Crystal	Symmetry	System	Method	Remark	Volume [Å³ per atom]	experiment
TiNbF₆	Fm3̄m	-	PBEsol	doubtful	15.9	-
B2 cobalt aluminide	-	-	r2SCAN	-	11.2	-
Sc₂Au₂Zn₃	C2/m	biaxial ε∥ = +1.2%, (100) plane	r2SCAN	-	17.8	-
BaBiSe2F	P4/nmm	-	WC	-	26.5	-
Co₃AgRu₃	I4mm	-	PBEsol	-	12.6	-
Mg₄La₂AuAg	Amm2	biaxial ε∥ = +1.2%, (010) plane	r2SCAN	-	25.1	-
ordered AgInS₀.₅Te₁.₅	C2	pressurized to 1.5 GPa	HSE06	-	30.6	-
Lu₂RhCuGe₄	Amm2	ε_[010] = -3%, uniaxial	r2SCAN	-	17.9	-
WAlSe₄	Pmmm	-	PET-OMAD-S (machine-learned potential)	-	21.6	-
chalcopyrite zinc germanium arsenide	-	biaxial ε∥ = +2%, (100) plane	PBEsol	-	22.8	unstrained ZnGeAs2 (I-42d): volume 22.40 Å³/atom (diffraction)
C₅H₄N₂S₂	P2₁/m	-	rVV10	-	11.8	-
MnPd₄Cu₃Ni	Fmm2	pressurized to 4 GPa	PBEsol	-	12.6	-
LaOsSbO₆	P312	-	optPBE-vdW	-	14.5	-
PbSrPBr	R3m	-	rev-vdW-DF2	-	30.9	-
Nb₂V₂B₃	C2/m	-	HSE06	-	12.1	-
Ti₃SiB	Cmcm	-	PBEsol	-	13.8	-